Simulation summary

crystal & symmetry & case & theory & remark & result & experiment \\
\hline
FrKCl₂ & No. 166 & - & PET-MAD-S 1.6 (machine-learned potential) & - & wavenumber of the lowest-lying optical phonon at the Brillouin zone centre (negative if imaginary) 46.31 cm-1 & - \\
V₂Mn & No. 139 & - & PBEsol+DMFT & - & largest long-lived d-shell local moment in the paramagnetic state 0.121 μB; instantaneous d-shell moment (maximum over sites) 1.876 μB; quasiparticle mass enhancement 1.232 & - \\
ordered Mg₀.₄Cd₀.₆Se₀.₆Te₀.₄ & No. 160 & -3.6% [0001] uniaxial strain & SevenNet-0 (machine-learned potential) & without LO-TO splitting & highest phonon wavenumber at q = 0 (without LO–TO splitting) 286 cm-1 & - \\
Sr3CaCl8 & I4/mmm & - & GGA-PBEsol & - & elastic tensor component C33 77.70 GPa; elastic tensor component C44 8.87 GPa; VRH Poisson's ratio 0.338; polycrystalline longitudinal sound velocity 4.382 km s⁻¹; polycrystalline transverse sound velocity 2.169 km s⁻¹; θD from elastic constants 242.7 K & - \\
rock-salt YP & Fm-3m & - & r²SCAN & - & unit-cell parameter a 5.681 Å; theoretical density 4.344 g/cm3; mean NN distance 2.840 Å; average distance between Y and its 6 nearest neighbours 2.840 Å & a = 5.652 Å (diffraction), density 4.32 g/cm³ (X-ray) \\
Cu₃AlGa₂S₆ & No. 12 & - & GGA-PBEsol & - & formation energy -0.51 eV/atom & - \\
TaIrSi & No. 216 & - & WC & - & atomic volume 17.2 Å³/atom & TaIrSi (Pnma): volume 14.64 Å³/atom (diffraction) \\
CdCN₂ & No. 166 & -0.75% [11-20] uniaxial strain & HSE & - & computed smallest valence-to-conduction band gap at the same k-point 3.700 eV & - \\
CaRuZn₂ & No. 123 & - & LDA & - & N(E) within ~0.2 eV of EF 0.515 states/eV per atom; average Fermi velocity 3.001 10⁵ m/s & - \\
ordered Co₄Sn₀.₅Ge₀.₅ & No. 12 & - & GGA-PBEsol & - & atomic volume 12.7 Å³/atom & - \\
SrAg & No. 221 & - & GGA-PBEsol & - & N(E) within ~0.2 eV of EF 0.787 states/eV per atom; average Fermi velocity 6.124 10⁵ m/s; unscreened plasma energy averaged over polarisation directions 5.775 eV; direction-averaged ρλ 10.62 10⁻¹⁶ Ω m² & - \\
ordered PdSe₀.₅S₁.₅ & No. 164 & - & r²SCAN+rVV10 & doubtful: it includes the strain energy of another functional's geometry & ΔE_mix vs. P-3m1 PdSe₂ and P-3m1 PdS₂ 1.154 meV atom⁻¹ & - \\
LiZnSbO₄ & No. 82 & - & PBEsol+U & - & bulk modulus B0 46 GPa & - \\
AlRhPdZn & No. 44 & - & AM05 & - & N(E) within ~0.4 eV of EF 0.377 states/eV per atom & - \\
SrCaPt3Zn & R3m & - & GGA-PBEsol & - & N(E) within ~0.2 eV of EF 0.288 states/eV per atom & - \\
HfTiAu & P4/nmm & - & GGA-PBEsol & - & atomic volume 18.1 Å³/atom & - \\
Ca2MgSbAs & Cmc21 & - & PET-OMat-S (machine-learned potential) & - & atomic volume 27.5 Å³/atom & - \\
Ta₂WNb₃ & No. 38 & - & HSE & - & N(E) within ~0.2 eV of EF 0.975 states/eV per atom & - \\
ordered Al₀.₂₅Ga₀.₇₅P₀.₇₅As₀.₂₅ & No. 160 & - & r²SCAN & without LO-TO splitting & highest phonon wavenumber at q = 0 (without LO–TO splitting) 446 cm-1 & - \\
Cs₂RbBi₃Te₂SSe₃ & No. 1 & - & r²SCAN+D3(BJ)-ATM & doubtful: it includes the strain energy of another functional's geometry & ΔE_mix vs. Cm Cs₃Bi₃Te₂SSe₃ and Cm Rb₃Bi₃Te₂SSe₃ 2.817 meV atom⁻¹ & - \\
Al2VAsO8 & F-43m & - & PBEsol+DMFT & - & largest long-lived d-shell local moment in the paramagnetic state 0.000 μB; instantaneous d-shell moment (maximum over sites) 1.474 μB & - \\
ScPdAg & No. 63 & applied [010]–[100] shear of +4.5% & r²SCAN & without LO-TO splitting & highest phonon wavenumber at q = 0 (without LO–TO splitting) 243 cm-1 & - \\
Bi2OS2 & Cmc21 & - & PBEsol+D3(BJ) & - & computed energy gap 1.31 eV & Bi2OS2 (tetragonal layered, CeOBiS2 type, P4/nmm): band gap 0.99 eV (powder, diffuse reflectance) \\
MnHgCl₂ & No. 12 & under biaxial strain of +0.8% in the (010) plane & r²SCAN & - & atomic volume 27.5 Å³/atom & - \\
RbHCl₂ & No. 140 & - & GGA-PBEsol & - & elastic tensor component C44 6.20 GPa; highest zone-center phonon frequency of the computed cell 993.9 cm-1; VRH Poisson's ratio 0.284; polycrystalline longitudinal sound velocity 3.065 km s⁻¹; polycrystalline transverse sound velocity 1.682 km s⁻¹; θD from elastic constants 189.3 K & - \\
La₂Ge₂Se & No. 166 & under an applied pressure of 4 GPa & HSE & - & N(E) within ~0.2 eV of EF 0.242 states/eV per atom & - \\
L12 TiIr₃ & - & under an applied pressure of 10 GPa & OFR2 & - & N(E) within ~0.2 eV of EF 0.650 states/eV per atom; average Fermi velocity 4.963 10⁵ m/s & - \\
KN₃ & No. 166 & applied [1-100]–[11-20] shear of +6.75% & r²SCAN+D3(BJ)-ATM & without LO-TO splitting & highest phonon wavenumber at q = 0 (without LO–TO splitting) 2151 cm-1 & unstrained KN3 (I4/mcm): highest zone-centre phonon 2002 cm⁻¹ (infrared) \\
ordered Ga₁.₅Al₀.₅NP & No. 8 & - & r²SCAN & - & formation energy -0.49 eV/atom & - \\
SO₃ & No. 14 & +3% (010) biaxial strain, out-of-plane dimension fixed & rVV10 & - & wavenumber of the lowest-lying optical phonon at the Brillouin zone centre (negative if imaginary) 36.95 cm-1 & - \\
stannite-type Cu₂ZnSnS₄ & - & +2.25% [100] uniaxial strain & r²SCAN & - & strain-induced change in total energy 1.666 meV atom⁻¹; σ_uniaxial (tensile > 0) 1.225 GPa & - \\
SnPt2S2Se4 & C2 & - & HSE06+D3(BJ) & - & formation energy -0.49 eV/atom & - \\